[HSE] GdTaO4 in No. 13, Te_Ta, 1 in every 4 substituted: calculated widest gap near the Fermi level = 2.194 eV, calculated gap between filled and empty levels = 1.324 eV, net spin moment of the cell = 27 μB, largest spin moment on one atom = 6.842 μB
[HSE] Ag4Cl3Br in No. 121, Se_Cl (site 2 of 2), 1 in every 12 substituted: calculated widest gap near the Fermi level = 1.771 eV, calculated gap between filled and empty levels = 0.000 eV
[DD-r2SCANH] Cd5ZnS3Te3 in No. 8: calculated widest gap near the Fermi level = 1.953 eV, calculated gap between filled and empty levels = 1.953 eV
[HSE06+D3(BJ)] Sn5S6Se4 in No. 8, In_Sn (next to 6 S), 1 in every 10 substituted: calculated widest gap near the Fermi level = 1.325 eV, calculated gap between filled and empty levels = 0.000 eV [measured: undoped SnS1.2Se0.8 (alloy, P-3m1): optical gap = 1.71 eV (300 K, piezoreflectance)]
[HSE] In4Al3P4As3 in No. 8, Ge_P (site 3 of 4), 1 in every 12 substituted: calculated widest gap near the Fermi level = 1.337 eV, calculated gap between filled and empty levels = 0.000 eV
[r2SCANh] InGa2P3 in No. 156: calculated widest gap near the Fermi level = 1.871 eV, calculated gap between filled and empty levels = 1.871 eV
[r2SCAN-L] PtTeCl2 in No. 11, Bi_Pt, 1 in every 8 substituted: calculated widest gap near the Fermi level = 0.482 eV, calculated gap between filled and empty levels = 0.482 eV
[B1WC] Al2O3 in No. 60, Er_Al, 1 in every 16 substituted (remark: doubtful): calculated widest gap near the Fermi level = 5.497 eV [measured: undoped Al2O3 (phase not stated): band gap = 8.9 eV]
[HSE] PdAgO2 in No. 12: calculated widest gap near the Fermi level = 1.355 eV, calculated gap between filled and empty levels = 1.355 eV
[HSE] Ge3Si3N8 in Cc, neutral Ge vacancy (site 1 of 3), 28-atom cell: calculated widest gap near the Fermi level = 2.768 eV, calculated gap between filled and empty levels = 1.537 eV, net spin moment of the cell = 2 μB, largest spin moment on one atom = 0.698 μB
[DD-PBE0] wurtz-stannite AgCd2GaSe4 in No. 31, V_Se⁰ (site 2 of 3), cell size N_atoms = 32: calculated widest gap near the Fermi level = 1.460 eV, calculated gap between filled and empty levels = 1.460 eV [measured: undoped AgCd2GaSe4 (Pmn21): band gap = 1.7 eV (293 K, optical absorption edge)]
[GGA-PBEsol] PtS2O8 in No. 12, Cu_i⁰, cell size N_atoms = 33: calculated widest gap near the Fermi level = 0.878 eV, calculated gap between filled and empty levels = 0.878 eV
[HSE12] high-pressure clinoenstatite (MgSiO3), As_Si, 1 in every 8 substituted (remark: doubtful): calculated widest gap near the Fermi level = 2.583 eV [measured: undoped MgSiO3 (enstatite, Pbca): band gap = 8.8 eV (300 K, normal-incidence specular reflectance)]
[r2SCAN+D3(BJ)-ATM] ZrSnPtS6 in No. 156: calculated widest gap near the Fermi level = 0.912 eV, calculated gap between filled and empty levels = 0.912 eV
[HSE] HfTi2O6 in No. 1: calculated widest gap near the Fermi level = 4.035 eV, calculated gap between filled and empty levels = 4.035 eV
[HSE] Ga3Al3As4Sb2 in No. 156, Si_Al (site 3 of 3), 1 in every 12 substituted: calculated widest gap near the Fermi level = 0.511 eV, calculated gap between filled and empty levels = 0.000 eV
[mTASK] Ta2VO6 in No. 136 (remark: not the ground state): calculated widest gap near the Fermi level = 0.687 eV, calculated gap between filled and empty levels = 0.687 eV
[DD-RSH-CAM] In2GeSiO7 in No. 8: calculated widest gap near the Fermi level = 6.043 eV, calculated gap between filled and empty levels = 6.043 eV
[HSE] Na4AgCuP2 in No. 12, Mg_Cu, 1 in every 4 substituted: calculated widest gap near the Fermi level = 1.048 eV, calculated gap between filled and empty levels = 0.000 eV
[DFT-LDA] alpha-quartz GeO2 in P3121, P substituting for Ge, 1 in 9: calculated widest gap near the Fermi level = 3.182 eV, calculated gap between filled and empty levels = 0.000 eV [measured: undoped GeO2 (hexagonal, quartz type, P3121): band gap = 6.6 eV]
[GGA-PBEsol] Cu2CdSnTe4 in No. 121, Ca_Cd, 1 in every 4 substituted (remark: doubtful): calculated widest gap near the Fermi level = 0.311 eV
[optB88-vdW] FeCl4 in No. 65: calculated widest gap near the Fermi level = 0.212 eV, calculated gap between filled and empty levels = 0.000 eV
[HSE] Tl2HSI in No. 99: calculated widest gap near the Fermi level = 2.013 eV, calculated gap between filled and empty levels = 2.013 eV
[r²SCAN] Pb5SnTe6 in No. 10, Sb_Te (site 2 of 4), 1 in every 12 substituted: calculated widest gap near the Fermi level = 0.547 eV, calculated gap between filled and empty levels = 0.000 eV
[HSE] ilmenite NiTiO3 in No. 148, P_Ti, 1 in every 8 substituted (remark: not the ground state): calculated widest gap near the Fermi level = 3.654 eV, calculated gap between filled and empty levels = 0.000 eV, net spin moment of the cell = 15 μB, largest spin moment on one atom = 1.707 μB
[HSE] GaAl4As3Sb2 in No. 119, Sn_Al (site 1 of 2), 1 in every 20 substituted: calculated widest gap near the Fermi level = 1.204 eV, calculated gap between filled and empty levels = 0.000 eV
[DSH] LiLa2CuO2S2 in No. 115, V_La⁰, cell size N_atoms = 32 (remark: doubtful): calculated widest gap near the Fermi level = 1.339 eV
[r2SCAN+SOC] WMo3S6Te2 in No. 6, Te_i⁰, cell size N_atoms = 24 (remark: doubtful: the cells may differ in a second way, such as a distortion that only some of them made, so their differences needn't come from the stated change): calculated widest gap near the Fermi level = 0.402 eV, calculated gap between filled and empty levels = 0.402 eV
[HSE] Cd6HgSeTe6 in No. 160, Br_Te (site 4 of 6), 1 in every 18 substituted (remark: doubtful: the k-mesh, or the interpolation on it, may be too coarse): calculated widest gap near the Fermi level = 0.754 eV
[HSEsol] Ga4Al3P4As3 in Cm, neutral P-on-As antisite (next to 2 Al and 2 Ga), 42-atom cell: calculated widest gap near the Fermi level = 2.054 eV, calculated gap between filled and empty levels = 2.054 eV
[DD-r2SCANH+SOC] HgZn7SeTe7 in No. 6, Hg_Zn⁰ (site 2 of 7), cell size N_atoms = 32: calculated widest gap near the Fermi level = 1.405 eV, calculated gap between filled and empty levels = 1.405 eV
[HSE] Ge3Se2Te in No. 156, S_Se (site 2 of 2), 1 in every 8 substituted: calculated widest gap near the Fermi level = 0.693 eV, calculated gap between filled and empty levels = 0.693 eV